| Compound | Symmetry | System | Functional | Remark | Result | experiment |
|---|---|---|---|---|---|---|
| BCl2O3RbZn2 | R32 | - | AM05 | - | atomic volume 22 Å³/atom | - |
| Al2Ni | C2/m | - | PBEsol | - | atomic volume 13 Å³/atom | - |
| In2ScAlO6 | P4/mmm | - | PBE | - | density of states within about 0.2 eV of the Fermi energy 0.390 states/eV per atom | - |
| NbO12Ti5 | C2/m | -1.6% biaxial strain in the (001) plane | PBEsol | - | atomic volume 10 Å³/atom | - |
| berlinite (aluminum phosphate) | - | -1.6% biaxial strain in the (11-20) plane | PBE+D3 | - | calculated lowest direct band-gap energy E_dir 6.073 eV | - |
| β-silicon nitride | - | +1.6% biaxial strain in the (11-20) plane | r²SCAN+D4 | - | lowest optical-branch frequency at the BZ center (negative for an imaginary mode) 180.9 cm⁻¹; average high-frequency dielectric constant 4.030 | unstrained Si3N4 (P63/m): electronic permittivity 4 |
| AuCu2 | Fd-3m | - | EAM (force field) | - | lowest optical-branch frequency at the BZ center (negative for an imaginary mode) 26.48 cm⁻¹ | - |
| Co3RuSi4 | R3 | +4.5% biaxial strain in the (10-10) plane, other dimensions held | PBE | - | density of states within about 0.2 eV of the Fermi energy 0.484 states/eV per atom; spin polarization ratio near the Fermi energy -58.94 %; maximum local spin moment 0.388 μ_B | - |
| C5N8Si | R-3m | - | PBE | doubtful: it includes the strain energy of another functional's geometry | enthalpy of formation 1.0 eV/atom | - |
| BiCs2S6Ta | Fm-3m | - | LDA | - | calculated band gap 0.0 eV | - |
| ordered MoS1.5Se0.5 | P21/m | - | PBE+D3(BJ) | - | configurational energy (Pmm2 ordering taken as zero) -0.314 meV atom⁻¹ | - |
| FeO4RbSi | Pna21 | - | r²SCAN | - | magnetic moment per atom 0.0 μB per atom | - |
| NbWSe3Te | P3m1 | -2% biaxial strain in the (0001) plane | rev-vdW-DF2 | - | density of states within about 0.2 eV of the Fermi energy 0.514 states/eV per atom; E(ε) − E(0) 10.89 meV atom⁻¹; mean biaxial stress (tension positive) -3.906 GPa | - |
| ordered ZnS0.5Se0.25Te0.25 | P3m1 | P3m1 order with 30% unlike pairs | HSE06@PBE | - | calculated band gap 1.2 eV | - |
| barium yttrium tantalate | P4/mmm | +2% uniaxial strain along [110], other dimensions held | PBEsol | - | E(ε) − E(0) 4.798 meV atom⁻¹; uniaxial stress (tension positive) 5.279 GPa | - |
| zinc metagermanate ilmenite | - | - | SevenNet-0 (machine-learned potential) | - | enthalpy of formation -1.6 eV/atom | - |